formula	symmetry	system	theory	remark	work function [eV]	lab value
hexagonal Ti3Sn	-	(0001) facet, 7.0 Å film	PBEsol	-	4.30	-
GeC	R-3m	(11-20) surface, 16.3 Å film	PBEsol	-	4.49	-
NbSe2	P63/mmc	sheet, 2 layers	PBE	-	5.56	NbSe2 (P63/mmc): work function = 5.9 eV
rhombohedral bismuth	-	(11-20) facet, 13.7 Å film	optB88-vdW	-	4.31	Bi (R-3m): work function = 4.22 eV (relatively uncertain, photoemission)
TiNbO4	I-4m2	(100) surface, 3.9 Å film	PBEsol	-	3.96	-
Co2Cu	P2/m	(001) surface, 18.2 Å film	PBE	-	4.85	-
GeSe2	P-3m1	sheet, 2 layers	RPBE+SOC	-	5.44	-
face-centered cubic iridium	-	(110) facet, 8.1 Å film	r²SCAN	-	4.93	work function = 5.42 eV (single crystal, (110) face, recommended value from a review of measurements)
PbGe	F-43m, No. 216	(110) facet, 11.4 Å film	r²SCAN	-	4.36	-
PdNiSi2	Pmn2_1, No. 31	(100) facet, 5.1 Å film	PBE	-	4.50	-
TiSnSe4	P2/m, No. 10	two-dimensional (2D) nanosheet, 1 layer	PBE+D3(BJ)	-	5.72	-
hcp aluminum	-	(10-10) facet, 9.8 Å film	PBE	-	4.12	Al (Fm-3m): work function = 4.24 eV (298 K, contact potential difference)
RhNiAs	P4/nmm, No. 129	(100) facet, 5.3 Å film	r²SCAN	-	4.90	-
CoB (cobalt monoboride)	Pnma, No. 62	(001) facet, 3.9 Å film	r²SCAN	-	5.30	-
TaWN2	Imm2, No. 44	(100) facet, 4.4 Å film	PBE	-	4.20	-
hcp Ru	P63/mmc	(0001) surface, 8.5 Å film	r²SCAN	-	4.99	work function = 5.52 eV (single crystal, (0001) face, photoemission)
Hf2ZrCN2	P-3m1, No. 164	(10-10) facet, 8.4 Å film	PBE	-	3.82	-
B2 nickel monoaluminide	Pm-3m, No. 221	(110) facet, 4.1 Å film	PBE	-	4.75	work function = 4.81 eV (CsCl structure (B2), (110) face, photoemission low-energy cutoff)
FeRh (iron rhodium)	-	(110)-oriented slab, about 8 Å thick	r²SCAN	-	4.82	-
PtPdGeSi	P2_1/m, No. 11	(010) facet, 5.4 Å film	PBEsol	-	4.71	-
Ta2NbC3	I4/mmm	(001) surface, 6.7 Å film	PBEsol	-	3.67	-
TaRu	R-3m, No. 166	(11-20) facet, 8.7 Å film	r²SCAN	-	3.99	-
MgHg2	I4/mmm, No. 139	(001) facet, 8.8 Å film	PBEsol	-	4.19	-
PtNiCu2	C2/m, No. 12	(010) facet, 7.9 Å film	optB88-vdW	-	4.77	-
Fe2Co4Ni	C2/m, No. 12	(100) facet, 5.0 Å film	PBEsol	-	4.69	-
Ni	Fm-3m	(001) surface, 5.2 Å film	LDA	-	5.11	work function = 5.22 eV ((001) face)
PtAs2 (platinum diarsenide)	-	(001)-oriented slab, about 11 Å thick	PBEsol	-	4.67	-
D022 titanium trialuminide	I4/mmm, No. 139	(100) facet, 9.5 Å film	PBEsol	-	4.40	-
ordered Ta0.5Nb0.5C	R-3m, No. 166	(11-20) facet, 7.9 Å film	PBE	-	4.03	-
LaAu3	-	(0001) film, about 7 Å thick	revPBE	-	3.51	-
MnFe	-	(101)-oriented slab, about 8 Å thick ({111} on the underlying cubic axes), with Pt for the outermost Mn	PW91	doubtful: the cells may be in different spin or electronic states, so their differences needn't come from the stated change	5.38	-
ordered In0.25Al0.75As	I4/mmm, No. 139	(100) facet, 8.1 Å film	LDA	-	4.85	-